Calculated properties

| crystal | symmetry | case | measured | functional | remark | result |
|---|---|---|---|---|---|---|
| InSc2N3 | P-3m1 | - | - | mBJ | - | calculated electronic band gap 1.98 eV |
| phase III potassium nitrate | - | - | - | GGA-PBE | - | calculated lowest direct band-gap energy E_dir 2.969 eV |
| GePbCSn | P3m1 | - | - | WC | doubtful: it includes the strain energy of another functional's geometry | heat of formation 0.77 eV atom⁻¹ |
| YCl | R-3m | - | - | r²SCAN+rVV10 | - | V/N 28.0 Å³ per atom |
| Ge1 S1 Se1 Sn1 | R3m | (0001) biaxial strain, ε = -1% | - | GGA-PBEsol | - | cell parameter a 3.936 angstrom; c-axis lattice parameter 20.11 angstrom; density 5.581 g/cm3; mean NN distance 2.714 angstrom; shortest bond length from Ge to its first coordination sphere 2.688 angstrom; longest Ge–X distance (X = first-shell neighbor) 2.826 angstrom |
| lanthanum tantalate | P2/c | - | LaTaO4 (Cmc21): volume 13.72 Å³/atom (diffraction) | GGA-PBEsol | - | V/N 13.6 Å³ per atom |
| N3 Nb1 Ta2 | P3 | - | - | GGA-PBE | - | calculated electronic band gap 0.00 eV |
| Pb2HfTiSe6 | Pmm2 | - | - | r²SCAN | doubtful | average electron effective mass 0.88 m_e |
| Cd4 S1 Se1 Te2 | R3m | (0001) biaxial strain, ε = +1.5% | - | GGA-PBE | - | V/N 32.5 Å³ per atom |
| hcp Ag | P63/mmc | +1.5% biaxial strain in the (0001) plane | - | EAM (force field) | - | E_strained − E_unstrained 4.362 meV per atom; avg. in-plane stress (+ = tension) 2.609 GPa |
| NiSb | F-43m | - | - | LDA | - | DOS within ~0.2 eV of EF 0.802 states/eV per atom; mean magnitude of the group velocity on the Fermi surface 6.984 10⁵ m/s; relative total energy (P63/mmc phase taken as zero) 561.7 meV per atom |
| cubic double perovskite strontium nickel tungstate | - | - | - | GGA-PBEsol | doubtful | average electron effective mass 0.65 m_e |
| Br2 Cu1 Na1 | P4/mmm | - | - | PET-MAD-S 1.6 (machine-learned potential) | without LO-TO splitting | maximum zone-center phonon frequency (no LO-TO splitting) 220 1/cm |
| Ge1 Ni1 Pt5 Si5 | Pm | - | - | MACE-MPA-0 (machine-learned potential) | - | heat of formation -0.52 eV atom⁻¹ |
| praseodymium sesquioxide | P-3m1 | uniaxial [0001] strain of +0.5% | - | MS2 | - | largest single-site spin moment (m_max) 1.886 μ_B |
| InGaP2 | Pmn21 | +1% uniaxial strain along [100] | - | GFN1-xTB (tight binding) | - | E_strained − E_unstrained 0.678 meV per atom; uniaxial stress (tension positive) 0.869 GPa |
| magnesium metasilicate ilmenite | - | uniaxial [0001] strain of +2% | - | GGA-PBEsol | - | strain averaged over the two transverse directions -0.244 % |
| Ge1 Mg2 O6 Ti1 | R3 | - | - | GGA-PBE | - | V/N 10.5 Å³ per atom |
| Mg1 S4 Zn3 | Pm-3m | 7.5 GPa | - | GGA-PBEsol | - | cell parameter a 4.947 angstrom; density 4.784 g/cm3; mean NN distance 2.473 angstrom; shortest bond length from S to its first coordination sphere 2.473 angstrom; longest S–X distance (X = first-shell neighbor) 2.473 angstrom; ΔV/V0 -6.672 % |
| zirconium orthosilicate | P2₁ | - | ZrSiO4 (body-centred tetragonal, I41/amd): band gap 6.5 eV (approximate experimental value) | revPBE | - | calculated electronic band gap 2.26 eV |
| HfZrNb2S8 | C2/m | - | - | PET-OMAD-S (machine-learned potential) | - | lowest optical phonon frequency at Γ (imaginary shown as negative) 75.56 1/cm |
| Nb1 O8 Zr3 | Pmm2 | - | - | SevenNet-0 (machine-learned potential) | - | lowest optical phonon frequency at Γ (imaginary shown as negative) 92.07 1/cm |
| Si2 Ta1 Zr1 | P2₁/m | - | - | PET-OMat-S (machine-learned potential) | without LO-TO splitting | maximum zone-center phonon frequency (no LO-TO splitting) 413 1/cm |
| Ca1 Mg4 Y1 | P-6m2 | (0001) biaxial strain, ε = +1.6% | - | GGA-PBEsol | - | cell parameter a 6.192 angstrom; c-axis lattice parameter 9.729 angstrom; density 2.326 g/cm3; mean NN distance 3.185 angstrom; shortest bond length from Y to its first coordination sphere 3.523 angstrom; longest Y–X distance (X = first-shell neighbor) 3.788 angstrom |
| Ag1 Br1 Cl1 Na1 | R3m | - | - | GGA-PBEsol | - | average electron effective mass 0.29 m_e |
| EuCa2InN3 | Cmcm | - | - | PBE+U | - | cell parameter a 9.295 angstrom; lattice constant b 10.41 angstrom; c-axis lattice parameter 5.205 angstrom |
| Hg1 Mg2 Se1 Te2 | I-4m2 | - | - | PET-MAD-S 1.6 (machine-learned potential) | - | lowest optical phonon frequency at Γ (imaginary shown as negative) 29.76 1/cm |
| vanadium trioxide | R-3m | (0001)-plane biaxial strain: +1.6%, cell clamped out of plane | - | GGA-PBEsol | - | mean NN distance 1.788 angstrom; shortest bond length from V to its first coordination sphere 1.788 angstrom; longest V–X distance (X = first-shell neighbor) 1.788 angstrom |
| B1 hafnium mononitride | - | - | shear modulus 202 GPa (cubic), Young's modulus 420 GPa (ceramic, 298 K, stoichiometric, porosity unknown), C11 679 GPa (rock salt), C12 119 GPa (295 K, neutron scattering) | GGA-PBE | - | DOS within ~0.2 eV of EF 0.305 states/eV per atom; mean magnitude of the group velocity on the Fermi surface 10.83 10⁵ m/s; Voigt–Reuss–Hill shear modulus 162.8 GPa; modulus of elasticity (Hill average) 406.8 GPa; elastic stiffness constant C11 584.8 GPa; elastic stiffness constant C12 113.0 GPa |
| Co2 La3 | R-3 | at the lattice parameters of La₃Ir₂ | - | SCAN | - | DOS within ~0.4 eV of EF 0.974 states/eV per atom |
| As1 Ga2 Sb1 | Pmm2 | (001) biaxial strain, ε = +1% | - | MACE-MPA-0 (machine-learned potential) | - | V/N 26.9 Å³ per atom |
| Al4 As6 Ga1 In1 | C222 | (001) biaxial strain, ε = -1.2% | - | PET-MAD-S 1.6+D3(BJ) (machine-learned potential) | - | E_strained − E_unstrained 2.145 meV per atom; avg. in-plane stress (+ = tension) -1.231 GPa |